| Formula | Symmetry | System | Functional | Remark | Result | experiment |
|---|---|---|---|---|---|---|
| Ag2In2TeS3 | C2 | on the lattice of Ag2Ga2TeS3 | HSE12s | - | theoretical minimum direct energy gap 1.611 eV | - |
| MgZrIrIn | F-43m | - | DFT-LDA | - | lowest zone-center optical phonon frequency (negative if imaginary) 134.6 cm-1; mean clamped-ion dielectric constant 20.09; polarization-averaged long-wavelength refractive index 4.483; double refraction (ne − no) 0.000 | - |
| As2Se3 | P-3m1 | +1.6% biaxial strain in the (0001) plane | HSE06+D3 | - | perpendicular strain ε⊥ along the (0001) normal -1.047 % | - |
| Mg2Ga2O5 | R3m | - | hybrid DFT (HSE06) | - | average electron effective mass 0.29 m_0 | - |
| InAlPSb | P3m1 | on the lattice of InAlAsSb | TASK | - | theoretical VBM–CBM gap 0.72 eV | - |
| Ta10NiPt | C2/m | - | hybrid DFT (HSE06) | - | theoretical VBM–CBM gap 0.00 eV | - |
| CsGaSbH | P3m1 | - | DFT (r2SCAN) | - | volume per atom 28.5 Å³ per atom | - |
| Ru2NiAl3 | P-3m1 | at 5 GPa | WC | - | volume per atom 12.5 Å³ per atom | - |
| Ti3In | I4/mmm | - | hybrid DFT (HSE06) | - | N(E) within ~0.2 eV of EF 0.549 states/eV per atom; avg. Fermi velocity vF 3.916 10⁵ m/s | - |
| RbCsMgBrCl3 | I4mm | +1% biaxial strain in the (001) plane | DFT (r2SCAN) | without LO-TO splitting | top zone-centre optical mode 262 cm-1 | - |
| CsRb2NbSe3Te | Cm | - | vdW-DF3-opt2 | doubtful: the cell and its end members may not have kept one structure | formation energy referenced to the R3m phases of Rb3NbSe3Te and Cs3NbSe3Te 0.705 meV/atom | - |
| HfNbF6 | Fm-3m | - | SCAN | doubtful: it includes the strain energy of another functional's geometry | formation energy per atom -3.18 eV atom⁻¹ | - |
| BeGeN2 | I-42d | - | PET-OMat-S (machine-learned potential) | without LO-TO splitting | top zone-centre optical mode 742 cm-1 | - |
| CdHgZn2S4 | P-42m | +5.4% shear strain between [110] and [001] | hybrid DFT (HSE06) | - | mean nearest-neighbour (NN) spacing 2.403 Å; min. S–1NN distance 2.354 Å; longest S–X distance (X = first-shell neighbor) 2.551 Å | - |
| BeZn3S2Se2 | R3m | - | SG4 | doubtful: it includes the strain energy of another functional's geometry | formation energy per atom -0.71 eV atom⁻¹ | - |
| Mg3CdO4 | P4/nmm | - | DFT (r2SCAN) | without LO-TO splitting | top zone-centre optical mode 702 cm-1 | - |
| CsRbLi2TiSe4 | P2 | - | AK13 | - | theoretical VBM–CBM gap 2.52 eV | - |
| LaPbO2Br | I4mm | +2% biaxial strain in the (001) plane | DFT (r2SCAN) | without LO-TO splitting | top zone-centre optical mode 414 cm-1 | - |
| BaSrHf2O6 | R3 | - | hybrid DFT (HSE06) | - | volume per atom 15.5 Å³ per atom | - |
| Si2Sn | P4/nmm | - | DFT (PBEsol) | - | basal-plane ρe-ph at 300 K 10.56 μΩ·cm; c-axis resistivity due to electron-phonon scattering at 300 K 791.7 μΩ·cm; λep 0.628; electronic mean free path at T = 300 K 10.71 nm | - |
| Ag3SbO4 | P-43n | -1% uniaxial strain along [110] | hybrid DFT (HSE06) | - | strain-induced change in total energy 0.116 meV/atom; σ (uniaxial, tension positive) -0.287 GPa | - |
| L12 Fe3Ga | - | +2% biaxial strain in the (001) plane | DFT (r2SCAN) | - | volume per atom 12.1 Å³ per atom | unstrained Fe3Ga (Pm-3m): volume = 12.45 Å³/atom (diffraction) |
| Ga5P2As2Sb | R3m | +1% biaxial strain in the (10-10) plane, other dimensions held | DFT (r2SCAN) | - | mean nearest-neighbour (NN) spacing 2.433 Å; min. Ga–1NN distance 2.367 Å; longest Ga–X distance (X = first-shell neighbor) 2.668 Å | - |
| antiperovskite Mn3SnN | Pm-3m | - | DFT-LDA | - | magnetization M 1.40 Bohr magnetons per atom | saturation moment per atom = 0.396 μB (perovskite, ferromagnetic, per Mn atom) |
| MnPt8 | I4/mmm | - | MACE-MPA-0 (machine-learned potential) | - | elastic tensor component C44 91.06 GPa; Poisson's ratio (Voigt–Reuss–Hill average) 0.370; polycrystalline longitudinal sound velocity 4.159 km/s; vt (polycrystal) 1.889 km/s; θD^el 254.7 K | - |
| CSi2 | I-4m2 | - | TASK | - | N(E) within ~0.2 eV of EF 0.083 states/eV per atom | - |
| ZrSn2S3Se3 | P3m1 | -0.5% biaxial strain in the (0001) plane | r²SCAN+D3(BJ)-ATM | - | theoretical VBM–CBM gap 0.73 eV | - |
| Rb2Cu2HfS4 | C222 | +3% uniaxial strain along [001], other dimensions held | DFT (PBEsol) | - | lowest zone-center optical phonon frequency (negative if imaginary) 49.21 cm-1 | - |
| fcc Cu | - | -1% uniaxial strain along [110] | PET-OMat-S (machine-learned potential) | - | strain-induced change in total energy 0.535 meV/atom; σ (uniaxial, tension positive) -1.500 GPa | - |
| Hf3TiCN2 | I4mm | - | DFT (PBEsol) | - | B0 227 GPa | - |
| W2Mo2Si7Ge | I4mm | at 4.5 GPa | HISS+SOC | - | N(E) within ~0.4 eV of EF 0.055 states/eV per atom | - |
| Mg3Ta2NbN6 | C2/m | - | PET-OMat-S (machine-learned potential) | - | formation energy per atom -1.11 eV atom⁻¹ | - |